Computed values

PBEsol predicts that a (111) film of CoSi2 (about 9 Å thick, with Ti for the outermost Si) has a mean distance to the closest neighbouring atom of 2.292 Å, an out-of-plane distance between the outermost atoms of 7.903 Å and a substituent–host NN distance in the slab of 2.361 Å. r2SCAN+rVV10 predicts that an antimony atom occupying a magnesium lattice site in double perovskite barium magnesium tungstate [Fm-3m] (1/4 substitution) (remark: doubtful: it includes the strain energy of another functional's geometry) has a substitution energy of 7.19 eV. r2SCAN predicts that TaNaN$_2$ [R-3m] has a lattice parameter a of 3.124 Å and a lattice parameter c of 16.88 Å. In experiments on TaNaN2 (R-3m), a = 3.13, c = 17.013 Å (293 K, powder X-ray diffraction). LDA predicts that a 2D slab of 3R-MoSSe [R3m] (2-layer stack) has a calculated smallest direct gap of 0.993 eV. PBE gives a MoTaN$_2$(11-20) slab [P6$_3$/mmc] (d$_{slab}$ = 4.4 Å) a mean distance to the closest neighbouring atom of 2.088 Å, a distance between the top and bottom atomic planes of the slab of 2.791 Å and a min. internuclear distance of 2.035 Å. PBEsol predicts that gold(I) chloride [I4$_1$/amd] has a V/N of 24.7 Å³/atom. HSE06@PBE predicts that a neutral sulfur monovacancy (next to 2 Nb and 1 W) in a sheet of ReWNbS$_6$ (27-atom supercell) has a calculated largest spacing between adjacent energy levels near the Fermi level of 1.570 eV and a calculated energy of the lowest unoccupied state relative to the highest occupied state of 1.570 eV. revPBE predicts that a sheet of AsSbCl3I3 (remark: doubtful) has an E$_{vac}$ − E$_{VBM}$ of 6.76 eV. r2SCAN gives a neutral Si vacancy (next to 4 Mo, 5 Si and 1 Ta) in TaWMo2Si8 [Pmmm] (24-atom cell, from the pure elements) a formation energy E$_f$ of 2.89 eV. SevenNet-0 (machine-learned potential) gives AlBiTiScO$_6$ [R3] a formation energy from the elements of -2.59 eV per atom. r2SCAN+D4 predicts that a neutral aluminum monovacancy in WZ aluminum arsenide (72-atom supercell) (remark: doubtful) has a net spin magnetic moment per cell of 0.499 μB and a maximum local spin moment of 0.088 μB. rev-vdW-DF2 predicts that ordered W$_{0.5}$Mo$_{0.5}$Te$_2$ [Cm] has a V/N of 25.6 Å³/atom. PET-OMat-S (machine-learned potential) predicts that ordered Zr$_{0.5}$Ti$_{0.5}$N [R-3m] has a V/N of 10.9 Å³/atom. PBE+D3 predicts that an ordered BiSbSe$_{1.5}$Te$_{1.5}$(010) slab [Cm] (d$_{slab}$ = 8.4 Å) (remark: doubtful: it includes the strain energy of another functional's geometry) has a γ$_{surf}$ of 0.43 J/m2. LDA gives a Sn$_2$ZnNi(10-10) slab [P-3m1] (d$_{slab}$ = 14.7 Å) an average DOS within approximately ±0.2 eV of the Fermi level of 0.418 states/eV per atom. optB88-vdW predicts that MnP-type zirconium monotelluride has an average DOS within approximately ±0.2 eV of the Fermi level of 0.405 states/eV per atom.